First-principles data

According to sX-LDA, B2PSb(11-20) (R3m) (3.5 Å film) has an E_vac − E_VBM of 5.87 eV.

At the HSE12s level, intermetallic NiZnGa (P42/mmc) shows a N(E) within ~0.4 eV of EF of 0.261 states/eV per atom.

According to PBEsol, a magnesium substitutional on tin in intermetallic In4Sn (C2/m) (1 in 6) has a N(E) within ~0.4 eV of EF of 0.457 states/eV per atom.

At the DD-RSH-CAM level, a selenium substitutional on oxygen (site 3 of 3) in orthorhombic molybdic oxide (2.08% Se) shows a calculated largest spacing between adjacent energy levels near the Fermi level of 2.780 eV and a calculated HOMO-LUMO gap of 2.780 eV. In the lab, undoped MoO3 (orthorhombic layered, Pnma) shows a band gap of 3.0 eV.

According to r2SCAN, AgSbH5F (I4mm) has a volume of 13.6 A^3/atom.

According to PET-OMAD-S (machine-learned potential), intermetallic Ag7Cu3 (Amm2) has a volume of 15.1 A^3/atom.

According to r²SCAN+SOC, a neutral gold-on-lanthanum antisite defect in intermetallic CaLaAuSn (F-43m) (32-atom cell, from the pure elements) (remark: doubtful) has an energy of formation of 2.19 eV.

At the r²SCAN+SOC level, D019 WIr3 (P63/mmc) shows a N(E) within ~0.4 eV of EF of 0.552 states/eV per atom.

According to PBEsol, the silver lead tin chloride Ag2PbSnCl6 (R3) has a unit-cell parameter a of 7.109 angstrom and a unit cell dimension c of 18.29 angstrom.

According to PBEsol, intermetallic Mo4Rh5Zn(110) (P4/mmm) (3.9 Å film) has a N(E) within ~0.2 eV of EF of 0.999 states/eV per atom.

According to HSE06, As substituting for O (5-fold site) in Ba2LaNbO6 (C2/m) (1 in 24) has a calculated largest spacing between adjacent energy levels near the Fermi level of 1.394 eV, a calculated HOMO-LUMO gap of 1.368 eV, a net spin magnetization integrated over the cell of 1 μB and a largest single-site spin moment (m_max) of 0.469 μB.

According to r2SCAN, intermetallic MnIr2Al4(0001) (R-3m) (20.1 Å film) has a work function φ of 4.13 eV.